Task: estimate the PET-OMat-S (machine-learned potential) result for monoclinic MoV3Se6Te2 in No. 6 (remark: doubtful: it includes the strain energy of another functional's geometry).
Answer: heat of formation -0.6 eV per atom

Task: estimate the LDA result for CsCl-type caesium hydride in No. 221 (+1.5% shear, axes [110] and [001]).
Answer: electron band mass 0.33 m0

Q: What does HSE06@PBE give for monoclinic OsSbS in No. 14 (+4.5% uniaxial deformation along [100])?
A: The theoretical minimum direct band gap is 1.804 eV.
Measurements on unstrained OsSbS (P21/c) find a band gap of 1.2 eV (powder, 300 K, handbook value).

Q: What does PET-OMat-S (machine-learned potential) give for tetragonal Li2Sc in No. 139?
A: The lowest ω_opt(Γ) (< 0 if imaginary) is 231.9 cm^-1.

Task: estimate the PBEsol result for a sheet of Bi5SbTe9 (-0.5% biaxial strain in its plane).
Answer: mean distance to the closest neighbouring atom 3.051 Å, thickness d from the bottommost to the topmost atom 7.571 Å, shortest Sb nearest-neighbour distance 2.952 Å and largest Sb–ligand distance in the first coordination shell 3.179 Å

Q: What does r2SCAN give for rhombohedral Si2CrMo2N5 in No. 160 (remark: not the ground state; doubtful: it includes the strain energy of another functional's geometry)?
A: The heat of formation is -0.4 eV per atom.

Q: What does PBE give for bcc Fe in Im-3m (+3% biaxial strain in the (001) plane)?
A: The V/N is 12 A^3/atom.
In the lab, unstrained Fe (Im-3m) shows a volume of 11.78 Å³/atom (diffraction).

Task: estimate the PBEsol+D3 result for orthorhombic HgCdPCl in No. 25 (remark: doubtful).
Answer: hole effective mass (harmonic mean over directions) 0.478 m0

Task: estimate the PET-OMat-S (machine-learned potential) result for monoclinic Sn6C5 in No. 12.
Answer: V/N 16 A^3/atom

Q: What does WC give for anti-CdCl2-type Cs2O in R-3m?
A: The hole effective mass (harmonic mean over directions) is 2.331 m0.

Q: What does PBEsol give for monoclinic In3Ag2 in No. 12 (external pressure of 1 GPa)?
A: The V/N is 21 A^3/atom.

Q: What does WC give for an isolated sheet of manganese diiodide (MnI2)?
A: The electron band mass is 0.95 m0.

Q: What does PET-OMat-S (machine-learned potential) give for orthorhombic NbTa2N3 in No. 44 (+3.6% strain along the [001] axis, no transverse cell relaxation)?
A: The E_strain is 26.48 meV per atom and the σ (uniaxial, tension positive) is 20.31 GPa.

Task: estimate the PBEsol result for trigonal CuNa2Cl3 in No. 164.
Answer: electron band mass 0.36 m0

Task: estimate the r2SCAN result for rhombohedral In2NAs in No. 160 ((0001) plane strained biaxially by -3%).
Answer: V/N 21 A^3/atom

Q: What does PBE+D3(BJ) give for WVS2Se2 in P3m1 (+3% biaxial strain in the (0001) plane, other dimensions held)?
A: The DOS within ~0.2 eV of E_F is 0.297 states/eV per atom, the spin polarisation of the electronic states near the Fermi level is -52.73 %, the maximum local spin moment is 0.776 μ_B, the E_strain is 22.97 meV per atom and the average in-plane normal stress (+ tensile, − compressive) is 6.441 GPa.

Task: estimate the r2SCAN result for tetragonal thorium oxide (ThO2) in No. 136.
Answer: static dielectric constant 18
In the lab, ThO2 (phase not stated) shows a static permittivity of 18.9 (ceramic, at 1 MHz).

Q: What does PBEsol give for tetragonal NbTi2C2N in No. 107 (-4.5% strain along the [100] axis, no transverse cell relaxation)?
A: The DOS within ~0.2 eV of E_F is 0.317 states/eV per atom, the E_strain is 39.72 meV per atom and the σ (uniaxial, tension positive) is -28.99 GPa.

Q: What does PET-OMAD-S (machine-learned potential) give for orthorhombic Zn2MgTe3 in No. 44 (+3% biaxial (001) strain at constant perpendicular cell length)?
A: The E_strain is 14.56 meV per atom and the average in-plane normal stress (+ tensile, − compressive) is 2.453 GPa.

Task: estimate the HSEsol result for orthorhombic ordered Mg0.75Hg0.25Se0.5Te0.5 in No. 47.
Answer: theoretical E_gap 0.0 eV

Task: estimate the PBEsol result for orthorhombic SnTiPb2O6 in No. 25.
Answer: electron band mass 0.59 m0

Q: What does PBE give for an isolated sheet of ordered W0.5Mo0.5Se2?
A: The electron affinity is 3.6 eV.

Q: What does LDA give for 4H-ZnSe in P63mc?
A: The theoretical E_gap is 1.1 eV.
In the lab, ZnSe (cubic, F-43m) shows a band gap of 2.8 eV.

Task: estimate the PBEsol result for an isolated sheet of AsNbSe4 (constrained to the AsNbS4 lattice).
Answer: theoretical E_gap 0.0 eV

Task: estimate the PBEsol result for monoclinic Pt2TaTe6 in No. 12.
Answer: heat of formation -0.3 eV per atom

Q: What does PBE give for cubic tungstic oxide (WO3) in No. 221 (+3% biaxial (001) strain at constant perpendicular cell length)?
A: The lowest ω_opt(Γ) (< 0 if imaginary) is -423.8 cm^-1.

Task: estimate the PBE result for orthorhombic Hf2CaSnO6 in No. 38.
Answer: hole effective mass (harmonic mean over directions) 1.756 m0

Q: What does r2SCAN give for Ga2Al2SiO8 in C2/m?
A: The heat of formation is -2.7 eV per atom.

Q: What does LDA give for monoclinic ordered NiGe0.375Si0.625 in No. 6 (remark: doubtful: it includes the strain energy of another functional's geometry)?
A: The heat of formation is -0.4 eV per atom.

Q: What does PBEsol give for Ni2Al5 in I4/mmm (-1.2% uniaxial strain along [110])?
A: The mean strain normal to the load axis is 0.409 %.

Q: What does LDA give for tetragonal Co3Ru3MoTi in No. 99?
A: The DOS within ~0.2 eV of E_F is 1.170 states/eV per atom.

Task: estimate the r2SCAN result for rhombohedral lutetium(III) oxide (Lu2O3) in No. 160.
Answer: theoretical minimum direct band gap 3.199 eV
Experiment gives Lu2O3 (Ia-3) a band gap of 5.5 eV.